compound; symmetry; system; method; remark; result; lab value
Zr3Hf3CN5; Pmm2; -; HISS; -; density of states within about 0.4 eV of the Fermi level 0.212 states/eV per atom; -
Zr2GaN; P63/mmc; neutral Ga interstitial, 32-atom cell; DFT-PBEsol; -; density of states within about 0.4 eV of the Fermi level 0.373 states/eV per atom; -
CaAg2TeSe4; Imma; neutral Ag vacancy (site 1 of 2), 32-atom cell; BEEF-vdW; -; density of states within about 0.4 eV of the Fermi level 0.389 states/eV per atom; -
Ti3B4; C2/m; sulfur at the boron position (9-fold site), substitution level 1/20; DFT (LDA); -; density of states within about 0.4 eV of the Fermi level 0.347 states/eV per atom; -
Al3PtLa2; R-3m; -; rev-vdW-DF2; -; density of states within about 0.4 eV of the Fermi level 0.602 states/eV per atom; -
Au4In7Bi; P-43m; neutral In vacancy (site 2 of 3), 24-atom cell; DFT (r2SCAN); -; density of states within about 0.4 eV of the Fermi level 0.339 states/eV per atom; -
Sr2Pd4ZnSi3; P-4m2; -; r2SCAN+rVV10; -; density of states within about 0.4 eV of the Fermi level 0.475 states/eV per atom; -
HfTa5N6; P-3m1; Zr substituting for Hf, 1 in 4; r2SCAN+SOC; -; density of states within about 0.4 eV of the Fermi level 0.291 states/eV per atom; -
TaHfC2; P3m1; zirconium at the hafnium position (site 1 of 3), substitution level 1/9; DFT (r2SCAN); -; density of states within about 0.4 eV of the Fermi level 0.232 states/eV per atom; -
SnO; -; nitrogen at the oxygen position in a sheet, 25% N-doped; DFT (LDA); -; density of states within about 0.4 eV of the Fermi level 0.428 states/eV per atom; -
ordered TaW0.5Mo0.5Co4; P3m1; zirconium at the tantalum position (next to 12 Co, 3 Ta and 1 W), substitution level 1/6; DFT (r2SCAN); -; "density of states within about 0.4 eV of the Fermi level 1.132 states/eV per atom; spin polarisation near the Fermi level -28.47 %; net spin moment of the cell 38.64 μB; largest spin moment on one atom 1.840 μB"; -
Zr3O; P6322; chlorine at the oxygen position, substitution level 1/6; vdW-DF2; -; density of states within about 0.4 eV of the Fermi level 0.771 states/eV per atom; -
ordered Hf0.5Zr0.5Sb0.5As0.5; P63mc; titanium at the zirconium position, substitution level 1/8; hybrid DFT (HSE06); -; density of states within about 0.4 eV of the Fermi level 0.243 states/eV per atom; -
Ti2ZrN3; P-3m1; bismuth at the zirconium position, substitution level 1/8; r2SCAN+rVV10; -; density of states within about 0.4 eV of the Fermi level 0.389 states/eV per atom; -
Co2VSi3; R3m; -; DFT (r2SCAN); -; density of states within about 0.4 eV of the Fermi level 0.447 states/eV per atom; -
β-AuTi3; -; tungsten at the gold position, substitution level 1/8; DFT (r2SCAN); -; density of states within about 0.4 eV of the Fermi level 1.134 states/eV per atom; -
InCu6O8Cl; Fm-3m; neutral vacancy on the copper sublattice, calculated in a cell of 32 atoms; DFT-PBEsol; -; density of states within about 0.4 eV of the Fermi level 0.446 states/eV per atom; -
Sc3SiC; Pm-3m; nickel at the silicon position, substitution level 1/7; r2SCAN+rVV10; -; density of states within about 0.4 eV of the Fermi level 0.370 states/eV per atom; -
Cu3Sn; I4/mmm; neutral C interstitial, 32-atom cell; DFT (r2SCAN); -; density of states within about 0.4 eV of the Fermi level 0.292 states/eV per atom; -
Pd2Ta; Immm; lead at the palladium position, substitution level 1/18; hybrid DFT (HSE06); -; density of states within about 0.4 eV of the Fermi level 0.411 states/eV per atom; -
BiAgSTe; P4/nmm; titanium at the bismuth position, substitution level 1/8; DFT-PBEsol; -; "density of states within about 0.4 eV of the Fermi level 0.165 states/eV per atom; spin polarisation near the Fermi level 29.87 %; net spin moment of the cell 0.747 μB; largest spin moment on one atom 0.531 μB"; -
Hf4Zr2CN5; C2/m; O substituting for N (site 2 of 3), 1 in 15; DFT-PBEsol; -; density of states within about 0.4 eV of the Fermi level 0.290 states/eV per atom; -
T′-La2CuO4; I4/mmm; Br substituting for O (4-fold site), 5% Br; HSE12s; -; density of states within about 0.4 eV of the Fermi level 0.083 states/eV per atom; -
Fe2BiLaO6; R32; -; MS-PBEl; -; "density of states within about 0.4 eV of the Fermi level 0.258 states/eV per atom; spin polarisation near the Fermi level -38.69 %; largest spin moment on one atom 4.086 μB"; -
ordered TiTa0.75Nb0.25C2; P-1; sulfur at the carbon position (site 4 of 4), substitution level 1/16; HISS; -; density of states within about 0.4 eV of the Fermi level 0.244 states/eV per atom; -
trigonal BaSi2; -; neutral hydrogen in an interstitial position, calculated in a cell of 27 atoms; DFT-PBEsol; doubtful; density of states within about 0.4 eV of the Fermi level 0.314 states/eV per atom; -
Mo2WTaS8; Pm; -; r2SCAN+SOC; -; density of states within about 0.4 eV of the Fermi level 0.230 states/eV per atom; -
Cu6Ni; P-1; -; r2SCAN+rVV10; -; density of states within about 0.4 eV of the Fermi level 0.449 states/eV per atom; -
Cu2YMg4; R-3m; neutral vacancy on the yttrium sublattice, calculated in a cell of 28 atoms; hybrid DFT (HSE06); -; density of states within about 0.4 eV of the Fermi level 0.388 states/eV per atom; -
NiIrBaAs2; I-4m2; neutral vacancy on the barium sublattice, calculated in a cell of 25 atoms; DFT-PBEsol; -; density of states within about 0.4 eV of the Fermi level 0.760 states/eV per atom; -
Ni9Si2Sb; P4/mmm; cobalt at the nickel position (site 2 of 4), 5.56% Co-doped; mBEEF; -; density of states within about 0.4 eV of the Fermi level 0.638 states/eV per atom; -
IrLa2MgO6; P21/c; -; DFT (r2SCAN); -; "density of states within about 0.4 eV of the Fermi level 0.311 states/eV per atom; spin polarisation near the Fermi level -59.41 %; largest spin moment on one atom 0.535 μB"; ordered moment 0.6 μB (for Ir, new refinement of earlier neutron powder data)